Calculated properties

orthorhombic Ga6NP5 in Pmm2, #25 / r²SCAN+D3(BJ)-ATM / formation energy: -0.4 eV/atom
tetragonal SrMgPdGe2 in I-4m2, #119 / SCAN (remark: doubtful: it includes the strain energy of another functional's geometry) / formation energy: -0.7 eV/atom
cubic TiZr2V in F-43m, #216 / MACE-MPA-0 (machine-learned potential) / formation energy: 0.2 eV/atom
monoclinic Ba2Ag2O3 in C2/m, #12 / DFT (PBEsol) / formation energy: -1.5 eV/atom
tetragonal MgZnGa in I4mm, #107 / DFT (PBEsol) / formation energy: 0.0 eV/atom
In3Al2N2As3 in R3m / hybrid DFT (HSE06) (remark: doubtful: it includes the strain energy of another functional's geometry) / formation energy: -0.2 eV/atom
tetragonal Sc2RhPt in P4/mmm, #123 / hybrid DFT (HSE06) / formation energy: -1.3 eV/atom
rhombohedral TaPdS2 in R-3m, #166 / hybrid DFT (HSE06) / formation energy: -0.8 eV/atom
orthorhombic TiRh5 in Cmmm, #65 / optB88-vdW / formation energy: -0.4 eV/atom
cubic MoSnO4 in P213, #198 / DFT (PBEsol) / formation energy: -1.8 eV/atom
K4ZnSb2 in R-3m / DFT (r2SCAN) / formation energy: -0.6 eV/atom
HfTi2Au2NiAl3 in Amm2 / r²SCAN-L / formation energy: -0.5 eV/atom
orthorhombic Nb3In in Cmcm, #63 / DFT (r2SCAN) / formation energy: -0.1 eV/atom
Sc3BiSeTe5 in Cm / r²SCAN+rVV10 / formation energy: -1.2 eV/atom
rhombohedral niobium gallium carbide in R3m, #160 / RPA@r²SCAN / formation energy: -0.6 eV/atom
orthorhombic ordered In0.5Ga0.5P0.5Sb0.5 in P2221, #17 / hybrid DFT (HSE06) (remark: doubtful: it includes the strain energy of another functional's geometry) / formation energy: -0.2 eV/atom
tetragonal HfSc5Ru4Ga2 in I4/mmm, #139 / DFT (r2SCAN) / formation energy: -0.7 eV/atom
HfPdAgZn in F-43m / r²SCAN+rVV10 / formation energy: -0.3 eV/atom
monoclinic Ca2Cu4SeO3 in Cm, #8 / SevenNet-l3i5+D3(BJ) (machine-learned potential) / formation energy: -1.1 eV/atom
orthorhombic Nb3Mo5 in Amm2, #38 / hybrid DFT (HSE06) / formation energy: -0.1 eV/atom
orthorhombic LiAgTe in Cmme, #67 / DFT (r2SCAN) / formation energy: -0.6 eV/atom
monoclinic ScIn2AlO6 in C2/m, #12 / DFT (r2SCAN) / formation energy: -2.6 eV/atom
Mn3Co in Pmmm / RPA@PBEsol (remark: doubtful: it includes the strain energy of another functional's geometry) / formation energy: 0.1 eV/atom
orthorhombic YAuAl2 in Cmcm, #63 / vdW-DF-cx (remark: doubtful: it includes the strain energy of another functional's geometry) / formation energy: -0.7 eV/atom
WMo4C5 in P-6m2 / mBEEF (remark: doubtful: it includes the strain energy of another functional's geometry) / formation energy: -0.1 eV/atom
trigonal TiSi2C3 in P3m1, #156 / DFT (r2SCAN) / formation energy: -0.3 eV/atom
monoclinic diyttrium trisulfide in C2/m, #12 / DFT (PBEsol) / formation energy: -2.1 eV/atom [experiment: Y2S3 (P21/m): formation enthalpy -1180 kJ/mol (298 K)]
tetragonal Pt2Al3 in I4/mmm, #139 / hybrid DFT (HSE06) / formation energy: -1.0 eV/atom [experiment: Pt2Al3 (P-3m1): formation enthalpy -475 kJ/mol, or -0.9846 eV/atom (quoted from the de Boer and Pretorius compilations)]
orthorhombic ordered Hf0.25Zr0.25Ti0.5N in Pmm2, #25 / r²SCAN+D3(BJ)+SOC / formation energy: -1.9 eV/atom
tetragonal TiMoRu in P4/nmm, #129 / SevenNet-l3i5 (machine-learned potential) / formation energy: -0.3 eV/atom
tetragonal SrSnN2 in I-42d, #122 / DFT (PBEsol) / formation energy: -0.5 eV/atom
tetragonal Ba3Sn2S7 in I4/mmm, #139 / revTPSS (remark: doubtful: it includes the strain energy of another functional's geometry) / formation energy: -1.4 eV/atom